Simulation summary

When rhombohedral lithium nitrate (LiNO₃) (R-3c, No. 167) (under biaxial strain of +2.4% in the (0001) plane) is calculated with GGA-PBEsol (remark: without LO-TO splitting), the top zone-centre optical mode is 1402 cm⁻¹. In the lab, unstrained LiNO3 (R-3c) shows a highest zone-centre phonon of 1385 cm⁻¹ (single crystal, polarized Raman spectroscopy).
We ran PBE+D3(BJ) on white tin (tin) (under biaxial strain of +0.8% in the (001) plane) (remark: doubtful) and found that its E(ε) − E(0) is 0.917 meV/atom.
When wurtzite aluminum nitride (P6₃mc, No. 186) (under biaxial strain of +0.5% in the (0001) plane) is calculated with GGA-PBEsol, the speed of sound (shear waves, polycrystal) is 6.064 km/s and the elastic-constant Debye temperature TD is 913.7 K. In the lab, unstrained AlN (P63mc) shows a Debye temperature of 1150 K (298 K). In the lab, unstrained AlN (wurtzite, P63mc) shows a transverse speed of sound of 6333 m/s, or 6.333 km/s.
When antifluorite magnesium silicide is calculated with LDA, the volume is 20.4 A^3/atom. In experiments on Mg2Si (Fm-3m), the volume is 21.22 Å³/atom (diffraction).
When trigonal YScAlN₃ (P3m1, No. 156) is calculated with PET-MAD-S 1.6 (machine-learned potential), the volume is 11.4 A^3/atom.
We ran r²SCAN on tetragonal HfVB₂ (P4/mmm, No. 123) and found that its ΔHf is -0.34 eV/atom.
We ran HSE06 on tetragonal TiSi₂C₃ (I-4m2, No. 119) (under biaxial strain of -0.5% in the (001) plane) and found that its calculated bandgap is 1.62 eV.
We ran GGA-PBEsol on rutile-type ruthenium(IV) oxide (under biaxial strain of +3% in the (001) plane) and found that its DOS within ~0.2 eV of EF is 0.756 states/eV per atom, its polarization-averaged intraband plasma energy is 3.621 eV, its in-plane Drude plasma frequency is 3.645 eV, its intraband plasma energy for polarisation parallel to the c axis is 3.572 eV, its bulk resistivity × MFP, directional mean is 10.71 10⁻¹⁶ Ω m² and its ρλ figure of merit for basal-plane transport is 10.98 10⁻¹⁶ Ω m². In the lab, RuO2 (P42/mnm) shows a plasma energy of 3.16 eV (in the basal plane, for light polarised along a, at 10 K and at room temperature, from optical reflectivity, on a single crystal). In the lab, unstrained RuO2 (P42/mnm) shows a plasma energy of 5.22 eV (Drude term of Drude-Lorentz fit, bulk).
When fcc palladium (+1.12% [110]/[001] shear strain) is calculated with LDA, the DOS within ~0.2 eV of EF is 2.037 states/eV per atom, the average band velocity magnitude at EF is 3.034 10⁵ m/s, the polarization-averaged intraband plasma energy is 7.695 eV, the bulk resistivity × MFP, directional mean is 3.989 10⁻¹⁶ Ω m², the E(ε) − E(0) is 0.456 meV/atom and the shearing stress is 0.939 GPa. Experiment gives unstrained Pd (Fm-3m) a plasma energy of 6.5 eV (crystalline, Drude fit).
When cubic TiNiSi (F-43m, No. 216) is calculated with GGA-PBE, the electron effective mass m* is 0.89 m_e.
When rock-salt strontia (pressure: 6 GPa) is calculated with GW (G0W0 from PBE), the calculated lowest direct bandgap is 4.963 eV. As measured, SrO (NaCl structure, Fm-3m) at ambient pressure has a smallest direct gap of 5.79 eV (2 K, at X).
When rock-salt zirconium monocarbide (Fm-3m, No. 225) (under biaxial strain of +1.5% in the (001) plane) is calculated with PET-OMAD-S (machine-learned potential), the min. optical phonon freq. at Γ (imag. as negative) is 362.0 cm⁻¹.